Calculated properties

At the Boltzmann equation in PET-MAD, on a structure that the potential relaxed and DFT didn't level, YPO4 (yttrium phosphate) in No. 63 (temperature: 300) shows a mean lattice thermal conductivity at 300 K by the Boltzmann equation in a learned potential of 10.24 W/(m K), a lattice thermal conductivity in its best direction at 300 K by the Boltzmann equation in a learned potential of 12.11 W/(m K), a lattice thermal conductivity in its worst direction at 300 K by the Boltzmann equation in a learned potential of 8.63 W/(m K), a ratio of the best direction's lattice thermal conductivity to the worst's at 300 K by the Boltzmann equation in a learned potential of 1.40, a mean lattice thermal conductivity with one isotope of each element at 300 K by the Boltzmann equation in a learned potential of 10.26 W/(m K) and a mean width of the phonons, as a share of their frequency, at 300 K by the Boltzmann equation in a learned potential of 1.3 %. Measurements on YPO4 (I41/amd) find a thermal conductivity of 12.02 W/(m K) (polycrystal, 98% dense, 293 K, from thermal diffusivity and specific heat).
At the DFT (r2SCAN) level, In4Tl2Ho in No. 65 shows a density of 9.25 g/cm³, an energy above competing phases of 24 meV/atom and a states at Fermi level of 0.41 per eV per atom.
According to hybrid DFT (HSE06), CsAsCl6 in No. 1 has a computed band gap of 3.79 eV.
According to DFT (r2SCAN), ScHf2C3 in I4/mmm has a volume of 12.5 Å³/atom.
At the PBEsol, fully quasi-harmonic level, Nb2BN in No. 63 shows a mean linear thermal expansion at 300 K in the full quasi-harmonic approximation by PBEsol of 5.9 10⁻⁶/K.
At the phonons alone in PBEsol, at 300 K level, LaSrSe2 in No. 129 shows a mean free path of electrons at 300 K of 8.3 nm.
At the r2SCAN+D4 level, AgC4N3 in Ima2 shows an electron effective mass of 7.84 m_e.
According to DFT (r2SCAN), Na3Mg in Pm-3m has a formation energy of 0.10 eV/atom.
According to r2SCAN+U, Cr2FeLiO6 in No. 146 (remark: the magnetic order is undecided) has a magnetic moment of 0.10 μB/atom.
At the DFT (r2SCAN) level, Au2O7Se2 in No. 32 shows a density of 6.89 g/cm³, an energy above competing phases of 80 meV/atom and a cohesive energy of 3.29 eV/atom.
At the r2SCAN, from the Fermi surface level, 1T-Nb2CS2 in P-3m1 shows a mean plasma frequency of 3.89 eV.
At the r2SCAN+rVV10 level, SrSb2 in No. 11 shows a volume of 31.9 Å³/atom.
According to r2SCAN's bands fitted to HSE06's (without spin-orbit coupling), PtNa2H4 in No. 139 (temperature: 600, bands: hse06, doping: 21) has a band gap of the bands used, in HSE06, negative for an overlap of 3.20 eV.
According to DFT (r2SCAN), Mn2BaGe2O7 in No. 63 has a density of 4.40 g/cm³, an energy above competing phases of 18 meV/atom and a cohesive energy of 5.16 eV/atom.
According to DFT (r2SCAN), cubic perovskite cesium cadmium fluoride in No. 221 (gap: HSE06, wavelength: 589, thickness: 500) has a computed Kane energy of the transition across the least direct gap of 5.18 eV.
According to DFT (r2SCAN), Tl6TeI4 in No. 128 has a formation energy of -0.65 eV/atom.